First-principles data

ordered BaHf0.125Zr0.875O3 (Pm-3m)
functional: r2SCAN0
volume: 14.6 Å³/atom

MgScAlO4 (P2/m)
functional: r2SCAN meta-GGA
volume: 10.7 Å³/atom

Cu7AgP16 (P1)
functional: r2SCAN meta-GGA
volume: 16.3 Å³/atom

Cu2GeSe2S (Cmc21)
functional: r2SCAN+rVV10
volume: 20.1 Å³/atom

Sr24TaW7O48 (P-1)
functional: r2SCANh
volume: 14.3 Å³/atom

Cu5Au6 (I4/mmm)
functional: r2SCAN meta-GGA
volume: 14.8 Å³/atom

MnGa2 (P4/mmm)
functional: r2SCAN meta-GGA
volume: 16.0 Å³/atom

Sc6RhTe2 (P-62m)
functional: r2SCAN+rVV10
volume: 21.8 Å³/atom
experiment: volume = 22.00 Å³/atom (diffraction)

brannerite-type CdV2O6 (C2/m)
functional: r2SCAN meta-GGA
volume: 11.9 Å³/atom
experiment: volume = 12.01 Å³/atom (diffraction)

Er2Sn2O7 pyrochlore
functional: r2SCAN+rVV10
volume: 12.4 Å³/atom

Zr3Te2S4 (P3m1)
functional: HSE06+D3
volume: 23.5 Å³/atom

Tl2SnSe5 (I4/mcm)
functional: r2SCAN+rVV10
volume: 27.5 Å³/atom

Na2ZnSiSe4 (I-4)
functional: r2SCAN meta-GGA
volume: 25.6 Å³/atom

In3CrO6 (R-3)
functional: r2SCAN+U+rVV10
volume: 12.1 Å³/atom

half-Heusler ScAuSn (F-43m)
functional: r2SCAN meta-GGA
volume: 22.5 Å³/atom
experiment: volume = 22.04 Å³/atom (diffraction)

Hf3P (P42/n)
functional: r2SCAN meta-GGA
volume: 18.9 Å³/atom

Bi7O5F11 (C2)
functional: r2SCAN meta-GGA
volume: 14.9 Å³/atom
experiment: volume = 14.85 Å³/atom (293 K, diffraction)

ZnMnTi2O6 (R3)
functional: HSE06 hybrid DFT
volume: 10.6 Å³/atom

Ce3Pd6Sb5 (Pmmn)
functional: r2SCAN meta-GGA
volume: 22.0 Å³/atom
experiment: volume = 21.58 Å³/atom (diffraction)

Ca3GaAs3 (Pnma)
functional: r2SCAN+rVV10
volume: 24.2 Å³/atom

HfV3O9 (Cc)
functional: r2SCANh
volume: 16.7 Å³/atom

Si2N3H (Cmc21)
functional: r2SCAN+rVV10
volume: 9.9 Å³/atom

Fe6Ga2B (P-62m)
functional: r2SCAN meta-GGA
volume: 11.6 Å³/atom

cuprostibite (Cu2Sb)
functional: r2SCAN meta-GGA
volume: 16.1 Å³/atom
experiment: volume = 16.28 Å³/atom (diffraction)

Cu2GaBO4 (I-4)
functional: r2SCAN meta-GGA
volume: 9.8 Å³/atom

Hf36CuSn18P17 (P-3m1)
functional: r2SCAN meta-GGA
volume: 20.5 Å³/atom

Tm2(CN2)3 (R-3c)
functional: r2SCAN+rVV10
volume: 15.2 Å³/atom

DyRhBi (P-62m)
functional: r2SCAN meta-GGA
volume: 22.1 Å³/atom

chalcopyrite BeSiSb2 (I-42d)
functional: HSEsol
volume: 23.8 Å³/atom

Ni2Se (P4/nmm)
functional: r2SCAN meta-GGA
volume: 12.9 Å³/atom

Sc (Fm-3m)
functional: r2SCAN meta-GGA
volume: 25.5 Å³/atom
experiment: volume = 23.41 Å³/atom (diffraction)

SrMgSi (Pnma)
functional: r2SCAN meta-GGA
volume: 25.3 Å³/atom